Simulation summary

Crystal & Symmetry & System & Method & Remark & Result \\
\hline
NaZr4S8 & R-3m & neutral S vacancy & r2SCAN meta-GGA & - & change in net spin moment caused by a single vacancy 0.00 μ_B \\
orthorhombic La$_3$IrSi$_2$ & Pnma & - & r2SCAN meta-GGA & - & mass density 7.04 g/cc; decomposition energy ΔE$_d$ (compound minus competing phases) 21 meV/atom; atomization energy per atom 5.57 eV atom⁻¹; DOS at the Fermi level 0.32 per eV per atom \\
(21$\bar{3}$1)-oriented rhombohedral La$_6$WO$_{12}$ surface & R$\bar{3}$ & - & r2SCAN meta-GGA & - & surface energy σ 0.7 J/m^2 \\
orthorhombic Sm$_3$Pd$_7$Ga$_4$ & Immm & - & r2SCAN meta-GGA & 4f moments left out & net magnetic moment μ 0.0 μB/atom \\
(10$\bar{1}$4)-oriented rhombohedral Sc$_{16}$O$_{15}$ surface & R$\bar{3}$m & - & r2SCAN meta-GGA & on the ScO side of (10−14), next to Sc & H$_2$ dissociation barrier relative to the adsorbed molecule at the r2SCAN level 0.02 eV; r2SCAN energy of H$_2$ fragments coadsorbed on neighboring sites -1.48 eV; H$_2$ dissociation TS energy (r2SCAN) -0.12 eV \\
Bi5AlGeO12 & C2 & - & r2SCAN meta-GGA & - & net magnetic moment μ 0.0 μB/atom \\
tetragonal La$_5$In$_3$ & I4/mcm & - & r²SCAN+rVV10, with faces that a learned potential relaxed and DFT didn't & - & formation energy of a 5 nm nanoparticle from MLIP-relaxed slabs (no DFT relaxation) -0.293 eV atom⁻¹ \\
trigonal Ag$_2$GaAlO$_4$ & P$\bar{3}$m1 & - & HSE06 hybrid DFT & - & net magnetic moment μ 0.0 μB/atom \\
(110)-oriented cubic V$_3$Ru$_4$Si surface & Im$\bar{3}$m & slab: large & r2SCAN meta-GGA & - & r2SCAN-calculated hydrogen adsorption energy ΔE_H -1.05 eV; CO adsorption energy using the regularized-restored SCAN (r²SCAN) functional -2.528 eV; ΔE(H*) − ΔE(CO*) computed with r2SCAN 1.48 eV \\
triclinic calcium pyrovanadate & P$\bar{1}$ & - & G0W0@r²SCAN & - & calculated smallest direct gap from G0W0 with spin-orbit coupling 5.21 eV; calculated G0W0+SOC direct–fundamental gap difference 0.04 eV \\
rhombohedral Ti$_4$N$_3$ & R$\bar{3}$m & - & r²SCAN+rVV10 & - & formation energy from the elements -1.8 eV atom⁻¹ \\
tetragonal ScSiO & P4/nmm & - & r2SCAN meta-GGA & - & bulk modulus B$_0$ 115 GPa \\
Y2MgS4 & Pnma & - & r2SCAN meta-GGA & - & ε$_∞$ (r2SCAN) 4.99 \\
orthorhombic YAlGeO$_5$ & Pbam & - & an estimate of Ce³⁺'s light (r²SCAN+U ΔSCF and a learned potential's force constants, scaled to measurement) & - & estimated E$_{em}$ (Ce³⁺, 5d→4f) 3.02 eV \\
olivine-type Mg$_2$SiSe$_4$ & - & neutral selenium vacancy (V$_{\mathrm{Se}}$) & r²SCANh & - & change in net spin moment caused by a single vacancy 0.00 μ_B \\
(10$\bar{1}$2)-oriented trigonal HfZr$_2$C$_3$ surface & P$\bar{3}$m1 & - & the study of adsorption in HSE06 (starting from r²SCAN's structures) & - & HSE06 ΔE$_{ads}$(H) -0.74 eV; E$_{ads}$ of OH (HSE06) 0.12 eV; HSE06 adsorption energy difference E$_{ads}$(H) − E$_{ads}$(OH) -0.86 eV \\
triclinic Na$_{12}$Co$_4$(TeO$_4$)(CO$_3$)$_4$(PO$_4$)$_3$ & P1 & - & r²SCAN+U & the magnetic order is undecided & net magnetic moment μ 0.0 μB/atom \\
monoclinic TlNbOBr$_4$ & C2 & - & r²SCAN+rVV10 & - & volume 27 Å^3/atom \\
Nb3AlC & Cmcm & - & r2SCAN meta-GGA & - & mass density 7.01 g/cc; decomposition energy ΔE$_d$ (compound minus competing phases) 5 meV/atom; atomization energy per atom 6.62 eV atom⁻¹; DOS at the Fermi level 0.41 per eV per atom \\
monoclinic Mg$_2$Ni$_3$O$_8$ & C2/m & platinum replacing nickel (Pt$_{\mathrm{Ni}}$) & the study of a defect (r²SCAN, against HSE06's band edges, with one trapped carrier's self-interaction removed) & - & ΔE$_f$ of the defect at midgap under optimal growth conditions for its formation 0.35 eV \\
chalcopyrite ZnGeSb2 & I-42d & - & r²SCAN+rVV10 & - & volume 28 Å^3/atom \\
(10$\bar{1}$0)-oriented hexagonal Pt$_9$Ga$_3$B$_4$ surface & P$\bar{6}$2c & - & r2SCAN meta-GGA & - & work function 5.0 eV \\
monoclinic Hf$_4$CuSi$_4$ & C2/m & - & r2SCAN meta-GGA & - & bulk modulus B$_0$ 161 GPa \\
triclinic VMo$_3$Sb$_4$O$_4$F$_{36}$ & P1 & - & r²SCAN+rVV10 & the magnetic order is undecided & highest magnetic moment on any atom 0.76 μ_B; spontaneous magnetization 0.02 T; energy advantage of parallel spin alignment over the best alternative arrangement 0.0 meV per magnetic atom \\